compound; space group; system; functional; result; expt.
AlGa2ScIn2N6; Cm; +0.5% uniaxial strain parallel to [001]; MACE-MPA-0 (machine-learned potential); "energy relative to the unstrained cell 0.162 meV/atom; uniaxial stress, positive in tension 0.787 GPa"; -
ScGe2NbO8; I-4; -1% uniaxial strain along [001]; GGA-PBEsol; calculated band gap 2.92 eV; -
Cd3Sn5O8; Cm; -; rVV10; "lattice constant a 23.51 Å; lattice constant b 4.005 Å; lattice constant c 6.273 Å; density 5.974 g/cm³; mean distance to the nearest neighbour 2.152 Å; β of the conventional cell 94.80 °"; -
Nb4TiCN4; C2/m; +2% uniaxial strain parallel to [100]; GGA-PBEsol; volume 10.5 Å³ per atom; -
ordered Cd0.5Hg0.5S; P3m1; -; GGA-PBE; "lattice constant a 4.224 Å; lattice constant c 6.877 Å; density 5.892 g/cm³; mean distance to the nearest neighbour 2.580 Å"; -
lutetium oxide; Ia-3; -; r2SCAN+D3(BJ); calculated band gap 4.11 eV; band gap = 5.8 eV (cubic)
BiK2CPO7; P2_1/m; +1.5% uniaxial strain parallel to [100]; GGA-PBEsol; "longest distance from C to its first shell of neighbours 1.325 Å; mean transverse strain -0.444 %"; -
vanadium dioxide; I4/mmm; (100)-plane biaxial strain: +1%; MACE-MPA-0 (machine-learned potential); volume 24.5 Å³ per atom; unstrained VO2 (P21/c): volume = 9.84 Å³/atom (diffraction)
ordered Hf0.5Zr0.5O2; P2_1; -; SevenNet-l3i5 (machine-learned potential); volume 12.0 Å³ per atom; -
ordered WSe1.75Te0.25; P3m1; (0001)-plane biaxial strain: +2%; PBE+D3(BJ); calculated band gap 0.54 eV; -
ScInGa2O6; R3; +2.4% biaxial strain in the (0001) plane, other dimensions held; GGA-PBEsol; mean in-plane stress, positive in tension 10.39 GPa; -
PbSi5C6; P3m1; -; PBE+D3; calculated band gap 0.28 eV; -